First-principles data

Formula; Symmetry; Case; Theory; Remark; Result; experiment
LaPd2Si3; P6/mmm, #191; with the lattice vectors of LaPd2Ga3; r2SCAN; -; density of states within about 0.2 eV of the Fermi level 0.388 states/eV per atom; -
RbCuScN2; P-4m2, #115; under uniaxial strain of +2% in the [100] direction; PBEsol; -; "density of states within about 0.2 eV of the Fermi level 0.676 states/eV per atom; largest spin moment on one atom 0.002 μB; energy relative to the unstrained cell 1.226 meV/atom; uniaxial stress, positive in tension 1.281 GPa"; -
Y3AlP4; Pm-3m, #221; -; LDA; -; density of states within about 0.2 eV of the Fermi level 0.203 states/eV per atom; -
La2Au4CdGe; R-3m, #166; +0.8% biaxial strain parallel to (10-10); PBE; doubtful: the k-mesh, or the interpolation on it, may be too coarse; density of states within about 0.2 eV of the Fermi level 0.457 states/eV per atom; -
LaMnZn2; P4/mmm, #123; -0.75% biaxial strain parallel to (001); PBE; -; "density of states within about 0.2 eV of the Fermi level 0.753 states/eV per atom; mean Fermi velocity 3.841 10⁵ m/s; spin polarisation near the Fermi level -10.21 %; largest spin moment on one atom 3.325 μB"; -
B1 chromium nitride; -; -; r2SCAN; not the ground state; "density of states within about 0.2 eV of the Fermi level 0.294 states/eV per atom; mean Fermi velocity 2.795 10⁵ m/s; spin polarisation near the Fermi level 72.81 %; largest spin moment on one atom 2.870 μB"; ordered moment 2.4 μB (for Cr, in the orthorhombic phase below the Néel point, by neutron diffraction)
manganese phosphide; P63/mmc, #194; with the lattice vectors of MnAs; PBE; -; "density of states within about 0.2 eV of the Fermi level 0.675 states/eV per atom; mean Fermi velocity 3.316 10⁵ m/s; spin polarisation near the Fermi level -15.78 %; largest spin moment on one atom 2.885 μB"; unstrained MnP (Pnma): ordered moment 1.29 μB (for Mn)
Pt2NiCu3; P-3m1; +2% biaxial strain in the (0001) plane; r2SCAN; -; "density of states within about 0.2 eV of the Fermi level 0.607 states/eV per atom; spin polarisation near the Fermi level -42.08 %; largest spin moment on one atom 1.035 μB"; -
HfReS2Se2; P-6m2, #187; +2.4% biaxial strain parallel to (0001); LDA; -; density of states within about 0.2 eV of the Fermi level 0.423 states/eV per atom; -
MoAg; P21/m, #11; -; PBE; -; density of states within about 0.2 eV of the Fermi level 0.530 states/eV per atom; -
NbMoS3Se; P3m1, #156; -2.4% biaxial strain parallel to (10-10); GFN1-xTB (tight binding); -; "density of states within about 0.2 eV of the Fermi level 0.770 states/eV per atom; energy relative to the unstrained cell 8.249 meV/atom; mean in-plane stress, positive in tension -3.491 GPa"; -
CaCoNiAs2; I-4m2, #119; -; PBEsol; -; "density of states within about 0.2 eV of the Fermi level 0.774 states/eV per atom; spin polarisation near the Fermi level -33.37 %; largest spin moment on one atom 0.640 μB"; -